First-principles data

formula & symmetry & functional & remark & result & experimental value \\
\hline
Cu9Co8Se16 & I-42m & r2SCAN & the magnetic order is undecided & largest atomic magnetic moment 2.28 μB; magnetic polarization J 0.12 T; absolute DOS spin polarization at E_F 27 %; E(lowest non-FM order) − E(FM) -136 meV per magnetic atom & - \\
orthorhombic Mn3Pd & Immm, #71 & r2SCAN & - & largest atomic magnetic moment 3.93 μB; magnetic polarization J 0.00 T; absolute DOS spin polarization at E_F 0.00 %; E(lowest non-FM order) − E(FM) -284 meV per magnetic atom & - \\
triclinic Ti2VMoTe5 & P-1, #2 & r2SCAN+rVV10 & - & largest atomic magnetic moment 2.40 μB; magnetic polarization J 0.01 T; absolute DOS spin polarization at E_F 27 % & - \\
triclinic Cs40Na10CrAg9Bi20 & P-1, #2 & r2SCAN & the magnetic order is undecided & largest atomic magnetic moment 4.16 μB; magnetic polarization J 0.02 T; E(lowest non-FM order) − E(FM) 0.0 meV per magnetic atom & - \\
orthorhombic RbFeSiO4 & Pna21, #33 & r2SCAN+U & - & largest atomic magnetic moment 3.79 μB; magnetic polarization J 0.00 T; E(lowest non-FM order) − E(FM) -11 meV per magnetic atom & - \\
cubic AlCr4Se8 & F-43m, #216 & r2SCAN & - & largest atomic magnetic moment 2.85 μB; magnetic polarization J 0.45 T; absolute DOS spin polarization at E_F 100 %; E(lowest non-FM order) − E(FM) 15 meV per magnetic atom & - \\
orthorhombic iron(II) oxide (FeO) & Ama2, #40 & r2SCAN+U & - & largest atomic magnetic moment 3.31 μB; magnetic polarization J 0.00 T; E(lowest non-FM order) − E(FM) -71 meV per magnetic atom & FeO (Fm-3m): ordered moment = 4.03 μB (for Fe, for the composition Fe₀.₉₉O, at 8 K, by neutron diffraction, on a powder) \\
tetragonal YSc2Ge & P42/n, #86 & r2SCAN & - & largest atomic magnetic moment 0.30 μB; magnetic polarization J 0.00 T; absolute DOS spin polarization at E_F 0.00 %; E(lowest non-FM order) − E(FM) -18 meV per magnetic atom & - \\
rhombohedral TlFeO2 & R32, #155 & r2SCAN+U & - & largest atomic magnetic moment 3.67 μB; magnetic polarization J 0.00 T; E(lowest non-FM order) − E(FM) -316 meV per magnetic atom & - \\
tetragonal Co4Pd6Pt4Be & I4/mmm, #139 & PBEsol & the magnetic order is undecided & largest atomic magnetic moment 1.87 μB; magnetic polarization J 0.00 T; absolute DOS spin polarization at E_F 0.00 %; E(lowest non-FM order) − E(FM) 0.0 meV per magnetic atom & - \\
Zr9CoPd9Pb8Bi & P31m & r2SCAN & the magnetic order is undecided & largest atomic magnetic moment 1.83 μB; magnetic polarization J 0.04 T; absolute DOS spin polarization at E_F 8 %; E(lowest non-FM order) − E(FM) 0.0 meV per magnetic atom & - \\
tetragonal cupric oxide (CuO) & P42/m, #84 & r2SCAN & - & largest atomic magnetic moment 0.62 μB; magnetic polarization J 0.00 T & CuO (monoclinic tenorite, AF1 collinear AFM phase, C2/c): ordered moment = 0.68 μB (for Cu, neutron diffraction) \\
rhombohedral Ba4Mo2ReO12 & R-3m, #166 & r2SCAN+U & - & largest atomic magnetic moment 1.16 μB; magnetic polarization J 0.00 T; E(lowest non-FM order) − E(FM) -111 meV per magnetic atom & - \\
orthorhombic V3In2Sn5 & Cmmm, #65 & r2SCAN & - & largest atomic magnetic moment 2.28 μB; magnetic polarization J 0.00 T; absolute DOS spin polarization at E_F 0.00 % & - \\
Co2Ru5 & C2/m & r2SCAN & - & largest atomic magnetic moment 2.06 μB; absolute DOS spin polarization at E_F 16 % & - \\
Mn4Al9 & P63/mmc & r2SCAN & the magnetic order is undecided & largest atomic magnetic moment 2.76 μB; magnetic polarization J 0.00 T; absolute DOS spin polarization at E_F 0.00 %; E(lowest non-FM order) − E(FM) -19.4 meV per magnetic atom & - \\